perovskite SrTaNO2 (I4/mcm, #140), +4.5% equibiaxial strain in (100), other strain components zero by DFT (r2SCAN) => m_e* 0.48 m_e
orthorhombic Sr2HfTiO6 (Amm2, #38), uniaxial strain ε = +1.2% along [100] by DFT (r2SCAN) => V/N 13.1 Å³ per atom
V6FeAu (Pm-3), +1.2% shear strain between [110] and [001] by DFT-PBEsol => electronic DOS in a window of about ±0.2 eV centered on the Fermi energy 1.002 states/eV per atom, E_strain 0.488 meV atom⁻¹, shearing stress 0.996 GPa
LaHfNO2 (Pmma) by DFT-PBE => hole effective mass (harmonic mean over directions) 0.620 m_e
bcc cobalt by DFT-PBE => electronic DOS in a window of about ±0.2 eV centered on the Fermi energy 1.489 states/eV per atom, average band velocity magnitude at E_F 3.238 10⁵ m/s, spin polarization near the Fermi level -80.54 %, highest spin magnetic moment among all atomic sites 1.882 Bohr magnetons; vs experimental value: Co (Im-3m): ordered moment 1.7 μB (film, for Co)
rhombohedral InGaO3 (R3m, #160) by HSE06@PBE => computed E_g (direct) 3.178 eV; vs experimental value: InGaO3 (β-Ga2O3 type, C2/m): band gap 3.3 eV (approximate)
rhombohedral Mn2CoNiSb2 (R3m, #160), +1.6% (11-20) biaxial strain by MACE-MPA-0 (machine-learned potential) => E_strain 5.506 meV atom⁻¹, avg. in-plane stress (+ = tension) 3.113 GPa
monoclinic SnGe3Si2N8 (C2, #5) by mBJ (remark: doubtful) => hole effective mass (harmonic mean over directions) 1.570 m_e
TiO2-II (Pbcn), -1% biaxial strain in the (100) plane by DFT (LDA) => lattice parameter a 4.556 Å, cell length b 5.392 Å, c-axis length 4.805 Å, calculated density 4.494 g/cm^3, average nearest-neighbor distance 1.859 Å, shortest center-to-vertex distance in the O coordination polyhedron 1.859 Å; vs experimental value: TiO2 (Pbcn): a = 4.531, b = 5.501, c = 4.906 Å (powder, on the paper's own axes); unstrained TiO2 (srilankite, Pbcn): density 4.39 g/cm³
WMoS4, two-dimensional (2D) nanosheet by PW91 => computed E_gap 1.67 eV
cubic Sc2MgTl (Fm-3m, #225) by DFT-PBEsol => lowest zone-center optical phonon frequency (negative if imaginary) 128.8 cm^-1
monoclinic Cr4ZrMo3N8 (Cm, #8), uniaxial strain ε = -2.4% along [010] by DFT-PBEsol => longest Zr–X distance (X = first-shell neighbor) 2.278 Å, mean transverse strain ε_trans 0.599 %
trigonal K3LiCr2O8 (P-3m1, #164) by SevenNet-0 (machine-learned potential) => lowest zone-center optical phonon frequency (negative if imaginary) 34.12 cm^-1
Na2CO3 (C2/m), -1.5% biaxial strain in the (001) plane by DFT (r2SCAN) => lowest zone-center optical phonon frequency (negative if imaginary) -58.61 cm^-1, relative permittivity ε_r (electronic contribution, averaged over directions) 2.281, n_∞ (orientational average) 1.510; vs experimental value: unstrained Na2CO3 (C2/m): refractive index 1.535 (powder)
trigonal W3VS5Se3 (P3m1, #156), +3% (0001) biaxial strain by rev-vdW-DF2 => lattice parameter a 3.313 Å, c-axis length 24.78 Å, calculated density 7.045 g/cm^3, average nearest-neighbor distance 2.466 Å, shortest center-to-vertex distance in the V coordination polyhedron 2.365 Å, longest V–X distance (X = first-shell neighbor) 2.520 Å
orthorhombic CdHg3STe3 (Pmm2, #25), uniaxial strain ε = +2.25% along [100] by DFT-PBE => V/N 34.3 Å³ per atom